Computed values

- BaSrTi$_2$O$_6$ (No. 8): PBE (remark: doubtful: it includes the strain energy of another functional's geometry) formation energy -3.10 eV atom⁻¹
- La$_2$Si$_2$O$_7$ (No. 227), -2.4% uniaxial strain along [001]: PBE min. optical phonon freq. at Γ (imag. as negative) 36.79 cm⁻¹
- Rh$_2$Sn (No. 62), +2% uniaxial strain along [010], other dimensions held: PBE DOS near E$_F$ (about ±0.4 eV) 0.816 states/eV per atom, strain energy per atom 4.126 meV per atom, uniaxial stress (+ tensile, − compressive) 4.410 GPa
- PbSe (No. 225), at 4 GPa: GFN1-xTB (tight binding) bulk modulus 111 GPa [measured: PbSe (Fm-3m) at ambient pressure: bulk modulus = 50 GPa]
- BeZn$_2$ (No. 38): PBE d$_{max}$ from Zn to its first coordination shell 2.882 Å
- SrMg (No. 221): PBE+D3(BJ) volume per atom 34.9 A^3/atom
- w-AlN, +2% uniaxial strain along [11-20], other dimensions held: PET-MAD-S 1.6 (machine-learned potential) strain energy per atom 4.851 meV per atom, uniaxial stress (+ tensile, − compressive) 7.268 GPa
- SiGe (No. 186), -4.5% biaxial strain in the (0001) plane, other dimensions held: PET-OMat-S (machine-learned potential) strain energy per atom 57.06 meV per atom, mean in-plane stress σ$_∥$ (positive = tensile) -10.17 GPa
- TaWMoN3 (R3), +1.5% biaxial strain in the (0001) plane: r2SCAN (remark: doubtful: the average over energy may be far from the value at the Fermi level itself, and can even change the other way) DOS near E$_F$ (about ±0.2 eV) 0.490 states/eV per atom
- Ge$_3$C (No. 156): r2SCAN+D3(BJ) volume per atom 17.0 A^3/atom
- ScNbO4 (P-4m2): PBEsol volume per atom 10.4 A^3/atom
- La2CrO6 (I-42m): PET-OMAD-S (machine-learned potential) volume per atom 16.1 A^3/atom [measured: La2CrO6 (C2/c): volume = 14.26 Å³/atom (diffraction)]
- K$_3$VBi$_2$O$_9$ (No. 123): PET-OMat-S (machine-learned potential) bulk modulus 73 GPa
- SbGaPAs (Pmm2): PBEsol volume per atom 25.8 A^3/atom
- NbWS$_4$ (No. 8), +3.6% shear strain between [001] and [010]: PBE+D3(BJ) DOS near E$_F$ (about ±0.2 eV) 0.453 states/eV per atom, strain energy per atom 6.005 meV per atom, shear stress 2.971 GPa
- BeCd$_2$ZnSe$_4$ (No. 6), +1.5% biaxial strain in the (100) plane: PBE unit-cell parameter a 6.766 Å, lattice parameter b 4.150 Å, c-axis length 7.193 Å, ρ 5.057 g/cm^3, average nearest-neighbor distance ⟨d$_{NN}$⟩ 2.428 Å, minimum first-shell distance around Cd 2.620 Å
- ilmenite-type ZnSnO$_3$ (No. 148): PBE relative total energy (R32 phase taken as zero) -7.11 meV per atom
- KLaHf$_2$O$_6$ (No. 121): PBE volume per atom 13.8 A^3/atom
- Zr$_3$Ge$_3$N$_8$ (No. 146), -2% biaxial strain in the (0001) plane: HSE06@PBE computed lowest direct band-gap energy E$_{dir}$ 3.650 eV
- Ga3AlN4 (Cm): PET-MAD-S 1.6 (machine-learned potential) volume per atom 11.1 A^3/atom
- KAgTa2O6 (R32): PBEsol (remark: doubtful) direction-averaged hole mass m$_h$ (harmonic mean) 5.001 m_0
- PbSb2Te4, sheet: LAK E$_{vac}$ − E$_{CBM}$ 4.25 eV
- ZrSi$_2$O$_6$ (No. 21): PBEsol computed lowest direct band-gap energy E$_{dir}$ 5.300 eV
- cubic Hf3N4 (I-43d), +2% biaxial strain in the (111) plane: PW91 computed band-gap energy 1.03 eV [measured: unstrained Hf3N4 (I-43d): band gap = 1.8 eV (at an unstated temperature, by x-ray absorption and emission)]